First-principles data

r²SCAN predicts that monoclinic FeGe has a volume of 14.2 Å³ per atom. Experimentally, FeGe (P213) has a volume of 12.89 Å³/atom (diffraction). r²SCAN predicts that K2Si4O9 (space group P63/m) has a volume of 12.0 Å³ per atom. In experiments on it, the volume is 12.00 Å³/atom (diffraction). r²SCAN+rVV10 gives In2MgSe4 (space group No. 166) a volume of 27.1 Å³ per atom. r²SCAN+rVV10 predicts that HgAg2SiSe4 (space group No. 121) has a volume of 25.4 Å³ per atom. r²SCAN gives BeMgSi2As4 (space group No. 82) a volume of 21.1 Å³ per atom. r²SCAN+rVV10 gives Cu2RbBr3 (space group No. 63) a volume of 27.1 Å³ per atom. r²SCAN+U predicts that Mo5O12F3 (space group P1) has a volume of 14.3 Å³ per atom. r²SCAN predicts that TiK2O3 (space group No. 63) has a volume of 15.8 Å³ per atom. r²SCAN gives Zn3Sb4O6F6 (space group No. 217) a volume of 14.3 Å³ per atom. When it is measured, the volume is 14.14 Å³/atom (293 K, diffraction). r²SCAN+U gives TiCrSbO6 (space group No. 102) a volume of 10.7 Å³ per atom. r²SCAN+rVV10 gives CuS2F (space group No. 20) a volume of 15.7 Å³ per atom. r²SCAN+rVV10 gives ZnCd4Te5 (space group No. 160) a volume of 33.3 Å³ per atom. r²SCAN gives Ti2CN (space group No. 123) a volume of 9.8 Å³ per atom. r²SCAN+U gives Co2CaF6 (space group No. 162) a volume of 13.1 Å³ per atom. r²SCAN+U gives CeBa2SbO6 (space group No. 12) a volume of 15.9 Å³ per atom. r²SCAN gives InAlF6 (space group R-3) a volume of 12.5 Å³ per atom. r²SCAN gives Rb2Zn(H2P2O7)2·2H2O (space group No. 2) a volume of 11.9 Å³ per atom. r²SCAN gives Cu3SbSe4 (space group No. 121) a volume of 22.6 Å³ per atom. Experimentally, it has a volume of 22.59 Å³/atom (diffraction). r²SCAN gives MgGeF6 (space group No. 148) a volume of 11.9 Å³ per atom. r²SCAN gives Fe2Ba2N3 (space group No. 64) a volume of 18.2 Å³ per atom. r²SCAN+U gives TiMnCaSrO6 (space group No. 4) a volume of 11.1 Å³ per atom. r²SCAN+rVV10 predicts that 4Hb-TaS2 (space group No. 194) has a volume of 19.3 Å³ per atom. Experiment gives TaS2 (Fmm2) a volume of 35.06 Å³/atom (diffraction). r²SCAN predicts that GdLaO3 (space group No. 62) has a volume of 15.8 Å³ per atom. r²SCAN predicts that ScCu2LaO2Se2 (space group No. 99) has a volume of 16.5 Å³ per atom.